Simulation summary

Compound; Symmetry; Case; experiment; Functional; Remark; Result
CoNiIn2; P4/mmm; -0.8% biaxial strain in the (001) plane; -; MACE-MPA-0 (machine-learned potential); without LO-TO splitting; highest optical phonon frequency at Γ 173 1/cm
TaNbN2; P-3m1; P-3m1 order with 25% unlike pairs; -; PBEsol; -; density of states N(E) averaged over approximately EF ± 0.4 eV 0.190 states/eV per atom
InAlGa2N3P; Pm; -; -; r2SCAN+rVV10; doubtful: the gap is so narrow that the bands may be crossed or inverted; theoretical smallest direct gap 0.077 eV
NiCu2Al; F-43m; -; -; SevenNet-0 (machine-learned potential); without LO-TO splitting; highest optical phonon frequency at Γ 273 1/cm
CoNiCu2; P4mm; -; -; MACE-MPA-0 (machine-learned potential); -; B0 159 GPa
ordered PbGe0.25Sn0.75; P2; -1% uniaxial strain along [001]; -; PBEsol; -; "density of states N(E) averaged over approximately EF ± 0.2 eV 0.173 states/eV per atom; strain energy 0.397 meV atom⁻¹; uniaxial normal stress (compression negative) -0.311 GPa"
LiPd; P-6m2; -; -; PET-OMAD-S (machine-learned potential); without LO-TO splitting; highest optical phonon frequency at Γ 411 1/cm
PbBi; C2/m; +0.8% biaxial strain in the (001) plane; -; PBE; doubtful; unit-cell parameter a 16.07 Å
Zn3S2Te; I-4m2; -1.5% biaxial strain in the (001) plane; -; r²SCAN; -; frequency of the lowest Γ-point optical mode (negative values denote imaginary frequencies) 62.03 1/cm
SrSi2; R-3m; -; SrSi2 (SrSi2 type, P4332): bulk modulus = 50.3 GPa; MACE-MPA-0 (machine-learned potential); -; B0 57 GPa
Fe2OF3; Pmn21; -; -; PBE; "not the ground state; doubtful"; "density of states N(E) averaged over approximately EF ± 0.4 eV 0.654 states/eV per atom; spin polarization near the Fermi level -87.31 %; total energy with respect to the Amm2 structure 17.22 meV atom⁻¹"
GaYN2; R3m; -; -; PBEsol; -; V/N 14.6 Å³ per atom
NbMoSe2Te2; P-6m2; -; -; PBE+D3(BJ); -; "D_calc 7.469 g/cm3; average nearest-neighbor distance ⟨dNN⟩ 2.663 Å; unit-cell parameter a 3.395 Å; lattice parameter c 13.40 Å; mean bond length between the Nb site and its 6 nearest neighbours 2.773 Å"
La3Pb7; Cmmm; -; -; PBE+D3(BJ); doubtful: it includes the strain energy of another functional's geometry; formation enthalpy -0.53 eV per atom
ordered W0.125Mo0.875; P2/m; -; -; PET-OMat-S (machine-learned potential); -; B0 253 GPa
SrMn2P2O10; Fddd; -; -; PBE+U; -; V/N 11.9 Å³ per atom
CuInO2; P4mm; -; CuInO2 (R-3m): volume = 13.60 Å³/atom (diffraction); MACE-MPA-0 (machine-learned potential); -; V/N 13.4 Å³ per atom
SrSnF2I2; -; sheet, on the lattice of CaSnF2I2; -; PBEsol; -; theoretical smallest direct gap 2.560 eV
NaCuNb2O6; R3; -; -; PBEsol; doubtful; me* 1.32 mₑ
Pr2Ni12P7; P-6; -; -; PBE; -; formation enthalpy -0.74 eV per atom
CuNi2O4; Fd-3m; -; -; r²SCAN; -; magnetic moment 0.14 μB per atom
LuNiFeO4; R3m; -1% biaxial strain in the (0001) plane; -; PBE; -; V/N 11.7 Å³ per atom
PtAl2; I4/mmm; -; -; PBEsol; -; "C13 91.65 GPa; C33 364.2 GPa; C44 100.1 GPa; polycrystalline Poisson's ratio ν (Hill average) 0.369"
ordered Cd0.5Zn0.5SnO3; R3; +1% biaxial strain in the (0001) plane, other dimensions held; -; PBE0@PBE; -; theoretical energy band gap 3.48 eV
ordered In0.5Al0.5P0.5As0.5; R3m; -1% biaxial strain in the (0001) plane; -; PBE0@PBE; -; theoretical energy band gap 2.15 eV
Na2As2SnS6; P-3; -; -; PBEsol; -; Debye temperature derived from elastic moduli 264.2 K
B7N4P3; R3m; +0.75% biaxial strain in the (0001) plane; -; PBEsol; -; "density of states N(E) averaged over approximately EF ± 0.4 eV 0.038 states/eV per atom; strain energy 1.311 meV atom⁻¹; avg. in-plane stress (+ = tension) 3.712 GPa"
Mo2Se3Te; P3m1; +1.6% biaxial strain in the (0001) plane; -; PBE+D3(BJ); without LO-TO splitting; highest optical phonon frequency at Γ 338 1/cm
H4MgZnO4; C2/m; -; -; PBE+D3(BJ); -; B0 59 GPa
zeta phase FeZn13; -; -2% biaxial strain in the (001) plane; -; PBE; -; "longest Zn bond length in the first coordination shell 3.250 Å; strain perpendicular to the (001) plane 1.839 %"
HfZrTiS6; P3m1; -; -; PBE+D3(BJ); doubtful: the gap is so narrow that the bands may be inverted; reciprocal of the direction-averaged inverse hole effective mass 0.554 mₑ
PbSnCl4; P4/nmm; -; -; rVV10; -; frequency of the lowest Γ-point optical mode (negative values denote imaginary frequencies) -54.24 1/cm